C14 HfMn2 (space group P63/mmc)
functional: AM05
formation energy from the elements: -0.3 eV/atom
expt.: formation enthalpy = -60.9 kJ/mol (powder, high-temperature direct synthesis calorimetry)